Simulation summary

## CuIrMgSc [F4̄3m]
DFT-PBEsol results
volume: 15.6 Å³/atom

## B19 IrMo, -3% uniaxial strain along [001]
r2SCAN+SOC results
volume: 14.5 Å³/atom
experimental value: unstrained IrMo (Pmma): volume = 14.64 Å³/atom (diffraction)

## HgMgS₂ [P3m1]
SevenNet-0 (machine-learned potential) results
volume: 25.1 Å³/atom

## AuNb [Cmme]
DFT-HSE06 results
volume: 17.5 Å³/atom

## B2 RuV [Pm3̄m], -1% biaxial strain in the (111) plane
PET-OMAD-S (machine-learned potential) results
volume: 13.0 Å³/atom
experimental value: unstrained RuV (Pm-3m): volume = 13.37 Å³/atom (diffraction)

## BaCaZn2Si2 [P-3m1]
PET-OMAD-S (machine-learned potential) results
volume: 22.9 Å³/atom

## BaPtSn₃ [I4mm]
DFT-PBEsol results
volume: 26.4 Å³/atom

## Cl₆Cs₂InLi [P3̄m1], +0.75% uniaxial strain along [1-100]
r2SCAN+D3(BJ)-ATM results
volume: 28.4 Å³/atom
experimental value: unstrained Cl6Cs2InLi (R-3m): volume = 28.02 Å³/atom (diffraction)

## β-MoGe2 [I4/mmm], -3.6% uniaxial strain along [100]
DFT-PBEsol results
volume: 14.6 Å³/atom
experimental value: unstrained MoGe2 (Pnma): volume = 15.65 Å³/atom (diffraction)

## lanthanum dititanate (La₂Ti₂O₇) [C2/m]
M06-SX results
volume: 16.4 Å³/atom
experimental value: La2Ti2O7 (P21): volume = 12.65 Å³/atom (diffraction)

## Ba₂CaSnTe₄ [P2/m]
DFT-PBEsol results
volume: 36.4 Å³/atom

## MgZrO3 [Imma]
DFT-r2SCAN results
volume: 11.8 Å³/atom